How well do first-principles methods describe orthorhombic SiP2 (Pnma)?

### Direct gap
| source | value | notes |
|---|---|---|
| hybrid DFT (HSE06) | 2.09 eV | calculated |
| DFT (LDA) | 1.17 eV | calculated |
| HSE06+D3(BJ) | 2.00 eV | calculated |
| r2SCAN+rVV10 | 1.53 eV | calculated |
| DFT (r2SCAN) | 1.62 eV | calculated |
| r2SCAN+D3(BJ) | 1.53 eV | calculated |
| rVV10 | 1.28 eV | calculated |
| PBEsol+D3(BJ) | 1.20 eV | calculated |
| EV93 | 1.55 eV | calculated |
| HISS | 2.34 eV | calculated |
| lab | 2.26 eV | smallest direct gap, orthorhombic layered, polarisation-resolved reflectance contrast |

### Band gap
| source | value | notes |
|---|---|---|
| DFT (r2SCAN) | 1.62 eV | calculated |
| HISS | 2.27 eV | calculated |
| PBEsol+D3(BJ) | 1.17 eV | calculated |
| EV93 | 1.53 eV | calculated |
| rVV10 | 1.25 eV | calculated |
| DFT (LDA) | 1.13 eV | calculated |
| hybrid DFT (HSE06) | 2.09 eV | calculated |
| r2SCAN+D3(BJ) | 1.50 eV | calculated |
| DD-RSH-CAM | 2.25 eV | calculated |
| HSE06+D3(BJ) | 1.98 eV | calculated |
| r2SCAN+rVV10 | 1.51 eV | calculated |
| lab | 2.06 eV | optical gap, 5.5 K, A-exciton photoluminescence |